{"compound": "boron- and lanthanum-codoped wurtzite AlN, with 12.5% and 12.5% of cation sites occupied, respectively", "system": "fully relaxed, single Al₃₆B₆La₆N₄₈ SQS", "method": "PBEsol", "remark": "not checked against measurements", "cell parameter a [Å]": 3.206, "cell length c [Å]": 5.045}
{"compound": "wurtzite Al0.67Sc0.33N with La on 8.33% of the cation sites", "system": "(0001) film at +2% biaxial strain, one quasi-random Al28Sc16La4N48 cell", "method": "r2SCAN", "remark": "not checked against measurements", "cell parameter a [Å]": 3.400, "cell length c [Å]": 4.994}
{"compound": "polar orthorhombic (Pca21) Hf₀.₅Zr₀.₅O₂ with La on 3.12% of the cation sites and Ta on 3.12% of the cation sites", "system": "fully relaxed, single Hf₁₅Zr₁₅LaTaO₆₄ SQS", "method": "LDA", "remark": "not checked against measurements", "cell parameter a [Å]": 5.208, "cell length b [Å]": 5.015, "cell length c [Å]": 5.031}
{"compound": "wurtzite Al0.67Sc0.33N with B on 16.7% of the cation sites", "system": "(0001) film at -1% biaxial strain, one quasi-random Al24Sc16B8N48 cell", "method": "LDA", "remark": "not checked against measurements", "cell parameter a [Å]": 3.167, "cell length c [Å]": 4.829}
{"compound": "orthorhombic Pca2₁ ZrO₂", "system": "-2% biaxial strain in the (011) plane of the film", "method": "r2SCAN", "remark": "not checked against measurements", "cell parameter a [Å]": 5.180, "cell length b [Å]": 5.077, "cell length c [Å]": 5.087}
{"compound": "polar orthorhombic (Pca21) ZrO₂ with Ce on 6.25% of the cation sites", "system": "(111) film, 0% biaxial strain, one Zr₃₀Ce₂O₆₄ SQS", "method": "PBEsol", "remark": "not checked against measurements", "cell parameter a [Å]": 5.270, "cell length b [Å]": 5.081, "cell length c [Å]": 5.102}
{"compound": "Pca2_1 Hf₀.₅Zr₀.₅O₂:(Y,Gd) with 3.12% Y and 3.12% Gd on the cation sublattice and 1.56% charge-compensating V_O on the O sublattice", "system": "fully relaxed, single Hf₁₅Zr₁₅YGdO₆₃ SQS", "method": "PBEsol", "remark": "not checked against measurements", "cell parameter a [Å]": 5.256, "cell length b [Å]": 5.050, "cell length c [Å]": 5.085}
{"compound": "hexagonal close-packed Na", "method": "r2SCAN", "unit-cell edge length a [Å]": 3.764, "cell length c [Å]": 6.146, "experimental value": "a = 3.77, c = 6.15 Å (hcp)"}
{"compound": "Al-doped polar orthorhombic ZrO₂ (Pca2₁) with Al on 6.25% of cation sites and charge-compensating vacancies on 1.56% of O sites", "system": "(001) film, 0% biaxial strain, one Zr₃₀Al₂O₆₃ SQS", "method": "r2SCAN+rVV10", "remark": "not checked against measurements", "cell parameter a [Å]": 5.257, "cell length b [Å]": 5.044, "cell length c [Å]": 5.070}
{"compound": "B2 ScCu", "space_group": "Pm3̄m, cubic", "method": "PBEsol", "unit-cell edge length a [Å]": 3.2094, "experimental value": "a = 3.257 Å (experimental lattice constant quoted from earlier work)"}
{"compound": "CrB-type YSi", "method": "r2SCAN", "unit-cell edge length a [Å]": 4.2848, "unit cell dimension b [Å]": 10.5619, "cell length c [Å]": 3.841, "experimental value": "a = 4.251, b = 10.526, c = 3.826 Å (on the paper's own axes)"}
{"compound": "planar-constrained hexagonal h-ZnO with 4.17% of the cations replaced by Ca", "system": "fully relaxed, single Zn₄₆Ca₂O₄₈ SQS", "method": "r2SCAN+rVV10", "remark": "not checked against measurements", "cell parameter a [Å]": 3.433, "cell length c [Å]": 4.458}
{"compound": "Sr₄Ti₃O₁₀ (Ruddlesden-Popper)", "system": "(001) film at +0.5% biaxial strain, space group Cmce, the ideal Ruddlesden-Popper cell's axes a ≤ b", "method": "LDA", "remark": "not checked against measurements; its symmetry isn't settled", "lattice parameter along the a axis [Å]": 3.868, "unit-cell dimension b [Å]": 3.868, "unit-cell dimension c [Å]": 27.675, "volume per formula unit [Å³]": 207.06, "mean interoctahedral B–X–B bond angle [degrees]": 176.6}
{"compound": "Ga₀.₇₅Sc₀.₂₅N (wurtzite), In content 16.7% of cation sites", "system": "fully relaxed, single Ga₂₈Sc₁₂In₈N₄₈ SQS", "method": "LDA", "remark": "not checked against measurements", "cell parameter a [Å]": 3.293, "cell length c [Å]": 5.244}
{"compound": "planar-constrained hexagonal h-AlN with 50% of the cations replaced by Sc", "system": "lattice-matched in plane to wurtzite (0001), biaxially strained by +1%, one SQS supercell (Al₂₄Sc₂₄N₄₈)", "method": "r2SCAN", "remark": "not checked against measurements", "cell parameter a [Å]": 3.410, "cell length c [Å]": 4.446}
{"compound": "rs-AlN with 41.7 cation% Cr", "system": "fully relaxed, single Al₂₈Cr₂₀N₄₈ SQS", "method": "LDA", "remark": "not checked against measurements; an electronic state is unsure", "cell parameter a [Å]": 4.025}
{"compound": "a random zinc-blende Al0.75In0.25As alloy", "method": "r2SCAN", "cell length a [Å]": 5.782, "average Al-As bond length [Å]": 2.468, "average As-In bond length [Å]": 2.618}
{"compound": "layered hexagonal (held flat) AlN with Mg on 16.7% of the cation sites and Ta on 8.33% of the cation sites", "system": "clamped to the wurtzite phase's (0001) plane at -3% biaxial strain, one quasi-random Al36Mg8Ta4N48 cell", "method": "PBEsol", "remark": "not checked against measurements", "cell parameter a [Å]": 3.093, "cell length c [Å]": 4.614}
{"compound": "GaN (wurtzite), La content 33.3% of cation sites", "system": "(0001) film, +2% biaxial strain, one Ga₃₂La₁₆N₄₈ SQS", "method": "r2SCAN+rVV10", "remark": "not checked against measurements", "cell parameter a [Å]": 3.500, "cell length c [Å]": 5.411}
{"compound": "rutile modification of TiO₂", "system": "(001) layer locked in plane to the RhO₂ lattice, P42/mnm space group, parent rutile cell with b ≥ a", "method": "PBEsol", "remark": "not checked against measurements", "lattice parameter along the a axis [Å]": 4.467, "unit-cell dimension b [Å]": 4.467, "unit-cell dimension c [Å]": 2.997, "volume per formula unit [Å³]": 29.91}
{"compound": "rock salt AlN with Zn on 25% of the cation sites and Zr on 25% of the cation sites", "system": "stress-free, one quasi-random Al24Zn12Zr12N48 cell", "method": "r2SCAN+rVV10", "remark": "not checked against measurements", "cell parameter a [Å]": 4.293}
{"compound": "planar-constrained hexagonal h-AlN with 8.33% of the cations replaced by Gd", "system": "lattice-matched in plane to wurtzite (0001), biaxially strained by +2%, one SQS supercell (Al₄₄Gd₄N₄₈)", "method": "PBEsol", "remark": "not checked against measurements", "cell parameter a [Å]": 3.240, "cell length c [Å]": 4.431}
{"compound": "rock-salt phase of AlN containing 6.25 at.% Zn (cation basis) with a compensating N-site vacancy fraction of 2.08%", "system": "fully relaxed, single Al₄₅Zn₃N₄₇ SQS", "method": "r2SCAN", "remark": "not checked against measurements", "cell parameter a [Å]": 4.059}
{"compound": "Li-Zr codoped zincblende GaN with 2.08% and 4.17% of the cations replaced, respectively", "system": "fully relaxed, single Ga₄₅Zr₂LiN₄₈ SQS", "method": "PBEsol", "remark": "not checked against measurements", "cell parameter a [Å]": 4.520}
{"compound": "wurtzite GaN with 33.3% Sc on the cation sublattice, the Sc atoms occupying only every other basal plane", "system": "Ga₃₂Sc₁₆N₄₈ supercell, zero stress", "method": "r2SCAN", "cell parameter a [Å]": 3.300, "cell length c [Å]": 5.244}
{"compound": "Sc-doped polar orthorhombic ZrO₂ (Pca2₁) with Sc on 6.25% of cation sites and charge-compensating vacancies on 1.56% of O sites", "system": "(001) film, -2% biaxial strain, one Zr₃₀Sc₂O₆₃ SQS", "method": "r2SCAN", "remark": "not checked against measurements", "cell parameter a [Å]": 5.171, "cell length b [Å]": 4.969, "cell length c [Å]": 5.174}
{"compound": "titanium-doped rocksalt Zn₀.₆₇Mg₀.₃₃O, dopant site fraction 2.08%, compensating cation-vacancy site fraction 2.08%", "system": "fully relaxed, single Zn₃₀Mg₁₆TiO₄₈ SQS", "method": "LDA", "remark": "not checked against measurements", "cell parameter a [Å]": 4.195}
{"compound": "rutile TiO2 with 2 Mg for Ti and 2 O vacancies in 8 formula units", "system": "lowest arrangement found, stress-free, space group P1, the ideal rutile cell's axes a ≤ b", "method": "PBEsol", "remark": "not checked against measurements; the rutile cell is probably only metastable", "lattice parameter along the a axis [Å]": 4.577, "unit-cell dimension b [Å]": 4.649, "unit-cell dimension c [Å]": 3.038, "volume per formula unit [Å³]": 32.30, "max. cell-angle deviation from 90° [degrees]": 1.4}
{"compound": "Pca2_1 ZrO₂:(Y,Ga) with 3.12% Y and 3.12% Ga on the cation sublattice and 1.56% charge-compensating V_O on the O sublattice", "system": "fully relaxed, single Zr₃₀YGaO₆₃ SQS", "method": "r2SCAN", "remark": "not checked against measurements", "cell parameter a [Å]": 5.279, "cell length b [Å]": 5.079, "cell length c [Å]": 5.108}
{"compound": "cation–anion codoped Pca2₁ Hf₀.₅Zr₀.₅O₂ (Ta on 6.25% of cation sites, N on 3.12% of anion sites)", "system": "fully relaxed, single Hf₁₅Zr₁₅Ta₂O₆₂N₂ SQS", "method": "HSE06", "remark": "not checked against measurements", "cell parameter a [Å]": 5.252, "cell length b [Å]": 5.036, "cell length c [Å]": 5.068}
{"compound": "8-formula-unit SrTiO₃ perovskite supercell with 2 La substituted for Sr and 2 Al for Ti", "system": "one quasi-random cell, stress-free, space group Amm2, pseudocubic axes a ≤ b ≤ c", "method": "LDA", "remark": "not checked against measurements", "lattice parameter along the a axis [Å]": 3.819, "unit-cell dimension b [Å]": 3.832, "unit-cell dimension c [Å]": 3.832, "volume per formula unit [Å³]": 56.08, "mean interoctahedral B–X–B bond angle [degrees]": 168.8, "max. cell-angle deviation from 90° [degrees]": 0.1}
{"compound": "Ag", "method": "RPBE", "unit-cell edge length a [Å]": 4.2114, "experimental value": "a = 4.09 Å (fcc, 300 K, derived from recommended density)"}